Crystal	Symmetry	Theory	Remark	Volume [Å³ per atom]	experiment
Mg<sub>5</sub>Zn<sub>4</sub>Al<sub>4</sub>	I4/m	PET-OMAD-S (machine-learned potential)	-	18.1	-
Zr4CoAg	P4/mcc	r2SCAN+rVV10	-	19.6	-
TiSnSi<sub>2</sub>O<sub>8</sub>	Pmmm	LDA+U	-	9.6	-
Hg4SSeTe6Zn4	#8	Stillinger-Weber (force field)	-	29.1	-
Sc<sub>3</sub>HfO<sub>6</sub>	P2<sub>1</sub>/m	PBEsol	-	10.8	-
LiCuAlGaSe<sub>4</sub>	I-4	PBEsol	-	21.9	-
Sc<sub>8</sub>As<sub>3</sub>PSb<sub>4</sub>	I4/mmm	MACE-MPA-0 (machine-learned potential)	-	23.0	-
Ta<sub>3</sub>C<sub>2</sub>	R-3m	PBEsol	-	12.5	-
PdCoSb4	P21/c	GAM	-	22.6	-
Al<sub>2</sub>BP<sub>2</sub>As	P3m1	PBEsol	-	18.2	-
LaCu<sub>3</sub>P<sub>2</sub>	C2/m	PBEsol	-	15.7	-
Sr<sub>3</sub>MgIn<sub>2</sub>	P2/m	r2SCAN+D3(BJ)	-	33.5	-
iridium	R-3m	PBEsol	-	14.1	Ir (Fm-3m): volume 14.15 Å³/atom (diffraction)
SrIrGe<sub>3</sub>	Fmm2	PBEsol	-	19.9	-
BaPd<sub>2</sub>Ge	R-3m	r²SCAN	-	23.5	-
Al<sub>4</sub>InGaP<sub>4</sub>As<sub>2</sub>	Cm	HSE06	-	22.0	-
La<sub>7</sub>YHf<sub>6</sub>	Amm2	HSE06	-	30.4	-
MgScZr2	P4mm	PET-MAD-S 1.6 (machine-learned potential)	-	23.6	-
YRhNiB<sub>2</sub>C	I-4m2	MACE-MPA-0 (machine-learned potential)	-	11.7	-
W6PdIr	Pm-3	LAK	-	15.8	-
AgAlTe2	Pmn21	r²SCAN	-	31.0	AgAlTe2 (I-42d): volume 29.31 Å³/atom (diffraction)
Ta2Mn3Si	P63/mmc	r²SCAN	doubtful	13.3	-
BaSr<sub>3</sub>SeTe<sub>3</sub>	Amm2	PBEsol	-	35.9	-
MgCd<sub>3</sub>Zn<sub>2</sub>Te<sub>2</sub>Se<sub>4</sub>	Cm	r²SCAN	-	28.3	-
Na<sub>3</sub>AgTe<sub>4</sub>O<sub>14</sub>	C2/m	PBEsol	-	12.7	-
Mg3Zr4	I4/mmm	r²SCAN	-	23.0	-
Zr<sub>2</sub>HfTaC<sub>2</sub>N<sub>2</sub>	C2/m	PET-MAD-S 1.6 (machine-learned potential)	-	12.1	-
Sr<sub>8</sub>Ca	I4/mmm	PET-OMat-S (machine-learned potential)	-	53.3	-
KLiCdO2	C2/m	r²SCAN	-	15.3	-
Mg<sub>3</sub>YLu<sub>3</sub>Co<sub>2</sub>	Pm	PET-OMat-S (machine-learned potential)	-	23.0	-
In<sub>4</sub>Bi<sub>3</sub>SbS<sub>8</sub>	R-3m	PBEsol	-	24.9	-
YbCr<sub>2</sub>Si<sub>2</sub>	I4/mmm	SevenNet-l3i5 (machine-learned potential)	-	15.9	-